Simulation summary

Task: estimate the WC result for ordered In₀.₅Ga₀.₅P [P3m1] (+2.4% uniaxial strain along [0001]).
Answer: calculated bandgap energy 0.47 eV
As measured, unstrained In0.5Ga0.5P (alloy, F-43m) has a band gap of 1.9 eV (295 K).

Task: estimate the DFT-PBEsol result for B1 lithium fluoride (+1% uniaxial strain along [001]).
Answer: average volume per atom 8.1 Å³ per atom
Experiment gives unstrained LiF (Fm-3m) a volume of 8.17 Å³/atom (diffraction).